Mg<sub>4</sub>Sc<sub>5</sub>Ni in P4/mmm, +2% axial strain along [001] at fixed cross-section by r2SCAN -> N(E) within ~0.2 eV of E<sub>F</sub> 0.858 states/eV per atom, strain energy E<sub>s</sub> 1.911 meV atom⁻¹, uniaxial stress (tension positive) 1.375 GPa
CaTcF6 in R-3, -2% biaxial strain in the (0001) plane by HLE17 (remark: doubtful: the average over energy may be far from the value at the Fermi level itself, and can even change the other way) -> N(E) within ~0.2 eV of E<sub>F</sub> 2.007 states/eV per atom
TiTaO4 in I-4m2, +1.6% biaxial strain in the (001) plane, other dimensions held by LAK -> N(E) within ~0.2 eV of E<sub>F</sub> 0.251 states/eV per atom, spin polarization near the Fermi level 73.47 %, largest atomic spin magnetic moment 0.725 Bohr magnetons
Cu<sub>4</sub>In<sub>3</sub>Sn<sub>3</sub> in P3m1, lattice parameters set to Au<sub>4</sub>In<sub>3</sub>Sn<sub>3</sub> values by BEEF-vdW (remark: doubtful) -> N(E) within ~0.2 eV of E<sub>F</sub> 0.388 states/eV per atom
ScMnPt<sub>2</sub> in P4/mmm by r2SCAN -> N(E) within ~0.2 eV of E<sub>F</sub> 0.314 states/eV per atom, average Fermi velocity 5.078 10⁵ m/s, spin polarization near the Fermi level -62.68 %, largest atomic spin magnetic moment 3.914 Bohr magnetons
NiCuAl2 in P4/mmm, +1% biaxial strain in the (001) plane by PBEsol -> N(E) within ~0.2 eV of E<sub>F</sub> 0.241 states/eV per atom, average Fermi velocity 9.006 10⁵ m/s, strain energy E<sub>s</sub> 1.035 meV atom⁻¹
Au<sub>2</sub>InSn in R3m by LDA -> N(E) within ~0.2 eV of E<sub>F</sub> 0.399 states/eV per atom, average Fermi velocity 10.06 10⁵ m/s
SrAuAs in P-6m2, under 1 GPa by r2SCAN+D4 -> N(E) within ~0.2 eV of E<sub>F</sub> 0.055 states/eV per atom
nickel in Fm-3m by r2SCAN -> N(E) within ~0.2 eV of E<sub>F</sub> 1.307 states/eV per atom, average Fermi velocity 3.365 10⁵ m/s, spin polarization near the Fermi level -78.15 %, largest atomic spin magnetic moment 0.737 Bohr magnetons [observed: ordered moment = 0.6 μB (for Ni, reduced to saturation at 0 K)]
GaAlNBi in Pmn2<sub>1</sub>, +3.6% (010) biaxial strain by r2SCAN+D3(BJ) -> N(E) within ~0.2 eV of E<sub>F</sub> 0.299 states/eV per atom, mean in-plane stress (negative in compression) 5.220 GPa
CaCuO<sub>2</sub> in Cmmm, +3% (010) biaxial strain by OFR2 -> N(E) within ~0.2 eV of E<sub>F</sub> 0.271 states/eV per atom
ZrV<sub>2</sub>Se<sub>4</sub>Te<sub>2</sub> in P3m1 by r2SCAN+rVV10 -> N(E) within ~0.2 eV of E<sub>F</sub> 0.574 states/eV per atom, spin polarization near the Fermi level 68.65 %, largest atomic spin magnetic moment 1.514 Bohr magnetons
Ga₄InAlCu₂La₂ in No. 25 by WC+SOC -> N(E) within ~0.2 eV of E<sub>F</sub> 0.290 states/eV per atom
NiCu<sub>6</sub>Zn in P4/mmm, (001) plane strained biaxially by +1.5%, remaining dimensions unchanged by BLYP -> N(E) within ~0.2 eV of E<sub>F</sub> 0.351 states/eV per atom
silver iron sulfide in P6<sub>3</sub>/mmc by PBEsol+SOC -> N(E) within ~0.2 eV of E<sub>F</sub> 0.926 states/eV per atom, largest atomic spin magnetic moment 0.899 Bohr magnetons, maximum absolute site-resolved orbital moment m<sub>orb</sub> 0.146 Bohr magnetons
ordered Ge<sub>1.5</sub>Si<sub>0.5</sub>C in Imm2, under 5 GPa by HSE06 -> N(E) within ~0.2 eV of E<sub>F</sub> 0.159 states/eV per atom